{"formula": "Cs2SiGeH6", "sg": "Pm, no. 6", "case": "on the lattice of Rb2SiGeH6", "xc": "r2SCAN", "remark": "without LO-TO splitting", "maximum zone-center phonon frequency (no LO-TO splitting) [1/cm]": 1981}
{"formula": "YGaOSe2", "sg": "P4/nmm, no. 129", "case": "on the lattice of YInOSe2", "xc": "PBEsol", "remark": "without LO-TO splitting", "maximum zone-center phonon frequency (no LO-TO splitting) [1/cm]": 480}
{"formula": "CsC", "sg": "P-62m, no. 189", "xc": "r2SCAN", "remark": "without LO-TO splitting", "maximum zone-center phonon frequency (no LO-TO splitting) [1/cm]": 1874}
{"formula": "La2ScInO6", "sg": "R-3, no. 148", "case": "on the lattice of La2AlInO6", "xc": "HSE06", "remark": "without LO-TO splitting", "maximum zone-center phonon frequency (no LO-TO splitting) [1/cm]": 789}
{"formula": "Hg4SSe2Te", "sg": "R3m", "case": "on the lattice of Cd4SSe2Te", "xc": "PBEsol", "remark": "without LO-TO splitting", "maximum zone-center phonon frequency (no LO-TO splitting) [1/cm]": 255}
{"formula": "Li2PbGeS3Se", "sg": "Cm, no. 8", "case": "+1% biaxial strain in the (010) plane", "xc": "r2SCAN", "remark": "without LO-TO splitting", "maximum zone-center phonon frequency (no LO-TO splitting) [1/cm]": 386}
{"formula": "lead monotelluride", "sg": "P63/mmc, no. 194", "measured": "PbTe (rock salt, Fm-3m): highest zone-centre phonon 18 cm⁻¹ (5 K, optical spectroscopy)", "xc": "WC", "remark": "without LO-TO splitting", "maximum zone-center phonon frequency (no LO-TO splitting) [1/cm]": 107}
{"formula": "TaW3Ni2", "sg": "Fmm2, no. 42", "xc": "HSE06", "remark": "without LO-TO splitting", "maximum zone-center phonon frequency (no LO-TO splitting) [1/cm]": 362}
{"formula": "Ga4CO4", "sg": "I-4, no. 82", "case": "+1.5% uniaxial strain along [110]", "xc": "PBEsol", "remark": "without LO-TO splitting", "maximum zone-center phonon frequency (no LO-TO splitting) [1/cm]": 750}
{"formula": "LiGeNO", "sg": "Pmmn, no. 59", "xc": "HSE06", "remark": "without LO-TO splitting", "maximum zone-center phonon frequency (no LO-TO splitting) [1/cm]": 787}
{"formula": "Ca2MnI6", "sg": "P-31m, no. 162", "xc": "LDA", "remark": "without LO-TO splitting", "maximum zone-center phonon frequency (no LO-TO splitting) [1/cm]": 217}
{"formula": "HgMg3Te4", "sg": "Amm2, no. 38", "xc": "PBEsol", "remark": "without LO-TO splitting", "maximum zone-center phonon frequency (no LO-TO splitting) [1/cm]": 276}